When oxygen replacing carbon (site 2 of 3) in rhombohedral Hf$_{2}$Ta$_{3}$C$_{5}$ [#166] (O doping level: 20%) is calculated with rev-vdW-DF2, the density of states within about 0.4 eV of the Fermi energy is 0.347 states/eV per atom.

Experimentally, ZrNCl (R-3m) has a = 3.604, c = 27.672 Å (diffraction). We ran r2SCAN+D3(BJ) on ZrNCl [R-3m] and found that its unit cell dimension a is 3.604 Å, its unit-cell edge length c is 27.56 Å, its mass per unit volume is 4.521 g/cc, its average nearest-neighbor distance ⟨d$_{NN}$⟩ is 2.336 Å and its average interlayer spacing is 9.186 Å.

When the (11$\bar{2}$0) surface plane of rhombohedral sodium bismuth sulfide (NaBiS$_{2}$) [#166] (4.0 Å thick layer) is calculated with revPBE+D3(BJ), the EA is 2.42 eV.

When the orthorhombic ordered PbS$_{0.5}$Se$_{0.5}$(100) surface [#31] (8.6 Å thick layer) is calculated with DFT-LDA (remark: doubtful: it includes the strain energy of another functional's geometry), the surface energy γ is 0.42 J/m².

Experiment gives the (110) surface of GaAs (F-43m) a surface energy of 0.73 J/m² (single crystal, (110) face, indentation bend fracture). When the (110) surface of zinc-blende GaAs [F-43m] (4.0 Å film) is calculated with SCAN (remark: doubtful: it includes the strain energy of another functional's geometry), the surface energy γ is 0.57 J/m².

When a neutral sulfur-on-selenium antisite in tetragonal ordered ZnS$_{0.5}$Se$_{0.5}$ [#115] (32-atom host supercell, chemical potentials taken from the elemental phases) is calculated with MACE-MPA-0 (machine-learned potential), the E$_{form}$ is -0.19 eV.

In the lab, Ge (Fd-3m) shows a volume of 22.64 Å³/atom (298 K, diffraction). We ran PET-OMat-S (machine-learned potential) on R8 germanium and found that its volume per atom is 21.7 Å3/atom.

When the wolframite-type zinc tungstate(001) surface (7.5 Å thick layer) is calculated with DFT (PBEsol), the ionisation energy is 7.62 eV.

When monoclinic Nb$_{2}$SeS$_{3}$Br$_{4}$ [#8] is calculated with PBE+D3(BJ), the mass per unit volume is 4.688 g/cc, the average nearest-neighbor distance ⟨d$_{NN}$⟩ is 2.428 Å, the unit cell dimension a is 6.573 Å, the lattice constant b is 11.44 Å, the unit-cell edge length c is 6.825 Å and the lattice parameter β (conventional cell) is 110.0 °.

We ran r2SCAN+D4 on a film with its surfaces parallel to the (001) planes of MgCuAl$_{2}$ (approximately 11 Å thick) and found that its work function is 4.29 eV.

When the B1 zirconium nitride(001) surface (13.8 Å thick layer) is calculated with DFT (PBE), the density of states within about 0.2 eV of the Fermi energy is 0.308 states/eV per atom.

When a two-dimensional structure of AlCl3 [C2/m, #12] (layer number N = 1) is calculated with DFT-LDA, the EA is 2.20 eV.

We ran MACE-MPA-0 (machine-learned potential) on orthorhombic Pb$_{2}$LaNbS$_{5}$O [#25] and found that its heat of formation is -1.13 eV/atom.

We ran PET-OMat-S (machine-learned potential) on the (11-20) surface of InBP2 [P3m1] (3.6 Å film) and found that its surface energy γ is 0.10 J/m².

When a neutral selenium self-interstitial in monoclinic MgCd$_{5}$S$_{3}$Se$_{3}$ [#6] (24-atom host supercell, chemical potentials taken from the elemental phases) is calculated with DFT (PBE) (remark: doubtful: it includes the strain energy of another functional's geometry), the E$_{form}$ is 2.07 eV.

We ran DFT (PBEsol) on the orthorhombic AgCuIn$_{4}$(110) surface [#67] (9.4 Å thick layer) and found that its average nearest-neighbor distance ⟨d$_{NN}$⟩ is 2.698 Å, its vertical distance between the film's topmost and bottommost nuclei is 8.068 Å and its separation of the closest pair of atoms is 2.459 Å.

In experiments on MoN (P-6m2), a = 2.87, c = 2.81 Å (Bh). We ran DFT (PBE) on WC-type molybdenum mononitride [#187] and found that its unit cell dimension a is 2.873 Å and its unit-cell edge length c is 2.852 Å.

We ran DFT (PBE) on the monoclinic ordered Ta$_{0.5}$Nb$_{0.5}$Ga$_{3}$(010) surface [#12] (7.7 Å thick layer) and found that its average nearest-neighbor distance ⟨d$_{NN}$⟩ is 2.648 Å, its vertical distance between the film's topmost and bottommost nuclei is 6.090 Å and its separation of the closest pair of atoms is 2.618 Å.

When the (100) surface of SnSi2 [Imma] (6.1 Å film, hydrogen-capped) is calculated with vdW-DF, the ionisation energy is 4.80 eV.

We ran DFT (PBE) on a neutral aluminum-on-indium antisite (site 1 of 2) in trigonal In$_{2}$AlN$_{3}$ [#156] (24-atom host supercell, chemical potentials taken from the elemental phases) (remark: doubtful: it includes the strain energy of another functional's geometry) and found that its E$_{form}$ is -3.41 eV.

We ran DFT (PBE) on carbon replacing nitrogen in hexagonal gallium nitride (substitution level 1/18) (remark: doubtful: the moment doesn't fit the electron count, so bands are partly filled on this k-mesh) and found that its cell spin magnetic moment is 0.778 Bohr magnetons and its maximum local spin moment is 0.178 Bohr magnetons.

We ran DFT (PBEsol) on tantalum replacing hafnium (next to 2 C and 4 N) in triclinic Hf$_{2}$CN [#2] (substitution level 1/16) and found that its substitution energy E$_{sub}$ is 1.47 eV.

We ran DFT (PBEsol) on the orthorhombic NbMn(010) surface [#65] (6.7 Å thick layer) and found that its net magnetic moment μ is 0.51 μB per atom.

When the (11-20) surface of InGaAsBi [R3m] (4.4 Å film) is calculated with r2SCAN meta-GGA, the ionisation energy is 4.87 eV.

We ran PET-MAD-S 1.6 (machine-learned potential) on a neutral nitrogen vacancy (next to 6 Ti) in trigonal Ti$_{2}$SnCN$_{2}$ [#156] (24-atom host supercell, chemical potentials taken from the elemental phases) and found that its E$_{form}$ is 3.66 eV.

We ran DFT (PBEsol) on the rhombohedral TaVC$_{2}$(10$\bar{1}$0) surface [#166] (5.3 Å thick layer) and found that its average nearest-neighbor distance ⟨d$_{NN}$⟩ is 1.959 Å, its vertical distance between the film's topmost and bottommost nuclei is 4.222 Å and its separation of the closest pair of atoms is 1.887 Å.

We ran PET-MAD-S 1.6 (machine-learned potential) on Cd substituting for In in InAl2P2As [Imm2] (1 in 5) and found that its substitution energy E$_{sub}$ is 0.65 eV.

We ran r2SCAN+rVV10 on the orthorhombic CoRu(001) surface [#63] (11.7 Å thick layer) (remark: doubtful: it includes the strain energy of another functional's geometry) and found that its surface energy γ is 2.69 J/m².

We ran r2SCAN meta-GGA on ZrTiGe2O8 [Immm] and found that its heat of formation is -2.60 eV/atom.

We ran MS2 on the trigonal ordered In$_{0.5}$Al$_{0.5}$As(11$\bar{2}$0) surface [#156] (10.4 Å thick layer) and found that its ionisation energy is 5.30 eV.

When the 2H-copper indium oxide(11$\bar{2}$0) surface (5.0 Å thick layer) is calculated with DFT (PBE), the ionisation energy is 4.66 eV.

Experiment gives Ag (P63/mmc) a volume of 18.04 Å³/atom (diffraction). We ran EAM (force field) on 4H-silver [#194] and found that its volume per atom is 17.1 Å3/atom.